{"formula": "Li₂B₄O₇", "sg": "I4₁cd, no. 110", "xc": "hybrid DFT (HSE06)", "calculated band gap [eV]": 7.8, "observed": "optical gap 7.3 eV (absorption edge)"}
{"formula": "GaAlO₃", "sg": "R3m, no. 160", "xc": "DFT (r2SCAN)", "calculated least direct gap [eV]": 3.83, "observed": "GaAlO3 (alloy, R-3c): band gap 6.45 eV (film, XPS energy-loss onset)"}
{"formula": "KCaAlF₆", "sg": "P312, no. 149", "xc": "DFT (r2SCAN)", "magnetic moment [μB/atom]": 0.0}
{"formula": "YIr₂P₂", "sg": "P3̄m1, no. 164", "xc": "DFT-PBEsol", "mean linear thermal expansion at 300 K in the full quasi-harmonic approximation by PBEsol [10⁻⁶/K]": 7.7, "share of the other modes' expansion at 300 K that stiffening modes cancel, by PBEsol [%]": 0.0, "absolute value of the mean linear thermal expansion at 300 K by PBEsol [10⁻⁶/K]": 7.4}
{"formula": "Th2PPo", "sg": "R-3m", "xc": "DFT (r2SCAN)", "phonon-limited resistivity at 300 K along the best direction in r2SCAN [μΩ cm]": 23.24, "ratio of the highest to the lowest resistivity by direction in r2SCAN": 14.17, "phonon-limited resistivity at 77 K by Ziman's formula in r2SCAN [μΩ cm]": 7.12, "rise of the phonon-limited resistivity with temperature at 300 K in r2SCAN [% per K]": 0.35, "Drude lifetime of the electrons at 300 K [fs]": 11.1, "plasma energy in r2SCAN [eV]": 3.63}
{"formula": "LiCu₂VS₄", "sg": "P4̄2m, no. 111", "xc": "DFT (r2SCAN)", "formation energy [eV/atom]": -0.9}
{"formula": "Sr₂C₆P", "sg": "P3̄m1, no. 164", "xc": "r2SCAN+rVV10", "width of the clear window above the lowest plasmon [eV]": 0.00, "width of the hyperbolic range of photon energy [eV]": 1.02, "chroma C*": 6, "lightness L*": 46, "redness a*": 2, "yellowness b*": -6}
{"formula": "Sc₂WC₂N", "sg": "P6₃/mmc, no. 194", "xc": "DFT (r2SCAN)", "density [g/cm³]": 7.74, "cohesive energy [eV/atom]": 7.03, "states at Fermi level [per eV per atom]": 0.54}
{"formula": "LuYAg₂", "sg": "Fm3̄m, no. 225", "xc": "DFT (r2SCAN)", "density [g/cm³]": 8.66, "energy above competing phases [meV/atom]": 3, "cohesive energy [eV/atom]": 3.86, "states at Fermi level [per eV per atom]": 0.59}
{"formula": "Li₂ZnO₂", "sg": "P3̄m1, no. 164", "xc": "DFT (r2SCAN)", "harmonic heat capacity per volume at 298 K by r2SCAN [MJ/(m³·K)]": 3.58}
{"formula": "GaTeBr", "sg": "Pnnm, no. 58", "xc": "r2SCAN+rVV10", "electron effective mass [m_e]": 0.46}
{"formula": "AlSiSe₃", "sg": "R3̄, no. 148", "xc": "r2SCAN+rVV10", "volume [Å³/atom]": 23}
{"formula": "Ti₂InN", "sg": "P6₃/mmc, no. 194", "xc": "r2SCAN+rVV10", "formation energy [eV/atom]": -1.3}
{"formula": "InNbS2", "sg": "P-6m2", "xc": "r2SCAN, from the Fermi surface", "mean plasma frequency [eV]": 3.19}
{"formula": "KZn₂InTe₄", "sg": "Ama2, no. 40", "xc": "DFT (r2SCAN)", "density [g/cm³]": 4.84, "cohesive energy [eV/atom]": 2.58}
{"formula": "Sb₂O₂(CO₃)", "sg": "Cc, no. 9", "xc": "hybrid DFT (HSE06)", "calculated band gap [eV]": 4.7}